- KLaTi2O6 (P4/mmm, tetragonal): DFT-PBEsol (remark: doubtful: it includes the strain energy of another functional's geometry) enthalpy of formation -3.13 eV/atom
- Ag3CuNi2Sn2 (Pm, monoclinic): DFT-r2SCAN (remark: doubtful: the average over energy may be far from the value at the Fermi level itself, and can even change the other way) density of states N(E) averaged over approximately EF ± 0.2 eV 0.413 states/eV per atom
- CsCl-type RuAl, +1% biaxial strain in the (111) plane: CHGNet 0.3.0 (machine-learned potential) energy difference ΔE with respect to the unstrained lattice 1.670 meV/atom, mean in-plane stress (negative in compression) 2.055 GPa
- CdZnSe2 (R3m), on the lattice of MgZnSe2: DFT-PBEsol (remark: doubtful) average ε∞ 7.909, orientationally averaged refractive index in the long-wavelength limit 2.812
- Zn2InAl3O8 (Cm, monoclinic), -1% uniaxial strain along [100]: DFT-PBE d_max from O to its first coordination shell 2.236 Å, average transverse strain 0.284 %
- In2B5AlN8 (P3m1, trigonal): PET-MAD-S 1.6 (machine-learned potential) shear modulus (VRH average) 107.2 GPa, isotropic Young's modulus in the Voigt–Reuss–Hill (VRH) scheme 280.0 GPa, C11 349.1 GPa, C12 161.3 GPa, C13 127.5 GPa, C33 700.8 GPa
- InAlSn4C2 (P-6m2, hexagonal): DFT-r2SCAN average volume per atom 19.9 Å^3/atom
- Hg2SSe (Pmc21, orthorhombic): PET-OMat-S+D3(BJ) (machine-learned potential) enthalpy of formation -0.17 eV/atom
- AgSe2NbO7 (Cmcm): r²SCAN+D3(BJ) unit-cell edge length a 10.69 Å, cell length b 7.765 Å, lattice constant c 7.291 Å, mass per unit volume 5.165 g/cm^3, ⟨dNN⟩ 1.817 Å; vs experiment: a = 10.813, b = 7.792, c = 7.363 Å (293 K, diffraction, on the paper's own axes)
- delafossite PdCoO2 (R-3m), -1.5% uniaxial strain along [11-20], other dimensions held: PW91 ⟨vF⟩ 4.756 10⁵ m/s
- Li2FeO2 (P-3m1, trigonal), on the lattice of Li2MnO2: revTPSS density of states N(E) averaged over approximately EF ± 0.2 eV 0.328 states/eV per atom, spin polarization near the Fermi level -100 %, largest local spin magnetic moment μ_spin 3.563 Bohr magnetons
- ZrTi3Si4 (Pmmm, orthorhombic): LAK density of states N(E) averaged over approximately EF ± 0.2 eV 0.479 states/eV per atom